Computed values

When Ca2V2O7 [P-1] (+1.5% uniaxial strain along [010]) is calculated with r²SCAN+D3(BJ), the calculated band gap is 3.21 eV. When unstrained Ca2V2O7 (P-1) is measured, the band gap is 2.67 eV (powder, UV-visible absorption edge).